First-principles data

We ran PBE on Mg3ZnO4 (space group Pm-3m) and found that its bulk modulus B is 156 GPa. We ran SevenNet-l3i5 (machine-learned potential) on NiCu₂Al₂ (space group R3m) and found that its bulk modulus B is 151 GPa. We ran PET-OMat-S (machine-learned potential) on HgCd₂Te₃ (space group P3m1) and found that its bulk modulus B is 34 GPa. We ran MACE-MPA-0 (machine-learned potential) on MnCoNi₆ (space group P4/mmm) and found that its bulk modulus B is 194 GPa. When SnSi₅ (space group P3m1) is calculated with GFN1-xTB (tight binding), the bulk modulus B is 76 GPa. We ran PBE on SnSiC₂ (space group P6₃mc) and found that its bulk modulus B is 159 GPa. Experiment gives LaN (Fm-3m) a bulk modulus of 135 GPa (rocksalt (B1), powder, 300 K, high-pressure XRD). When rock-salt LaN (space group Fm-3m) is calculated with r2SCAN, the bulk modulus B is 138 GPa. When CaLaLi₄Ge₄ (space group C2/m) is calculated with PET-OMAD-S (machine-learned potential), the bulk modulus B is 41 GPa. We ran EAM (force field) on Co₅Pt₃Ni₂ (space group P4/mmm) and found that its bulk modulus B is 196 GPa. When Al3PSb2 (space group P3m1) is calculated with PET-OMat-S (machine-learned potential), the bulk modulus B is 56 GPa. We ran PET-OMat-S (machine-learned potential) on Pb₃C₂Ge (space group Pm) and found that its bulk modulus B is 57 GPa. We ran SevenNet-0 (machine-learned potential) on BaTiTe₃ (space group P6₃/mmc) and found that its bulk modulus B is 29 GPa. We ran GFN1-xTB (tight binding) on Ge₃Si (space group P4̄m2) and found that its bulk modulus B is 72 GPa. When GeSSe (space group P3m1) is calculated with PET-MAD-S 1.6+D3(BJ) (machine-learned potential), the bulk modulus B is 39 GPa. We ran SevenNet-0 (machine-learned potential) on rock-salt YAs and found that its bulk modulus B is 73 GPa. When TaWCo6 (space group P4/mmm) is calculated with PET-OMat-S (machine-learned potential), the bulk modulus B is 234 GPa. Experimentally, ZnSiO3 (R-3) has a bulk modulus of 216 GPa (ilmenite, static compression XRD). We ran PBEsol on ZnSiO₃ ilmenite and found that its bulk modulus B is 204 GPa. Experiment gives CaB6 (Pm-3m) a bulk modulus of 170 GPa (powder, synchrotron XRD in a diamond anvil cell at room temperature). We ran PBE on CaB₆ (space group Pm3̄m) and found that its bulk modulus B is 149 GPa. When Ge₄C (space group C2/m) is calculated with PET-OMAD-S (machine-learned potential), the bulk modulus B is 92 GPa. When A15 Nb₃Ge is calculated with optB88-vdW, the bulk modulus B is 169 GPa. We ran PET-OMat-S (machine-learned potential) on CuRhAl₂ (space group P4/mmm) and found that its bulk modulus B is 150 GPa. When MgMnC2O6 (space group R-3) is calculated with PET-OMat-S (machine-learned potential), the bulk modulus B is 98 GPa. In the lab, NbN (Fm-3m) shows a bulk modulus of 348 GPa. When NbN (space group Fm-3m) is calculated with PBEsol, the bulk modulus B is 336 GPa. When Ga₆AsSb₅ (space group Cm) is calculated with PET-MAD-S 1.6 (machine-learned potential), the bulk modulus B is 51 GPa. When Pd2Ni2GeSi3 (space group Pm) is calculated with MACE-MPA-0 (machine-learned potential), the bulk modulus B is 150 GPa. We ran PBE on Al₂AsSb (space group P4̄m2) and found that its bulk modulus B is 57 GPa. In the lab, TiAl3 (tI8, I4/mmm) shows a bulk modulus of 105.6 GPa (polycrystal, average of single-crystal constants). When cubic TiAl₃ is calculated with PET-MAD-S 1.6 (machine-learned potential), the bulk modulus B is 96 GPa. Experiment gives SiO2 (amorphous, fused quartz) a bulk modulus of 36.9 GPa (293 K). We ran PET-OMat-S (machine-learned potential) on SiO₂ (space group R32) and found that its bulk modulus B is 65 GPa. In experiments on InP (F-43m), the bulk modulus is 71.1 GPa. When wurtzite InP (space group P63mc) is calculated with LDA, the bulk modulus B is 70 GPa. Experimentally, Pd (Fm-3m) has a bulk modulus of 195 GPa (fcc, 0 K). We ran PBE on Pd (space group Fm3̄m) and found that its bulk modulus B is 172 GPa. When MgTiInC (space group P6̄m2) is calculated with SevenNet-l3i5 (machine-learned potential), the bulk modulus B is 70 GPa. When W₄CoCu (space group R3̄m) is calculated with EAM (force field) (remark: doubtful: it relaxed to a cell whose proportions differ from the given one's by over 8%), the bulk modulus B is 204 GPa.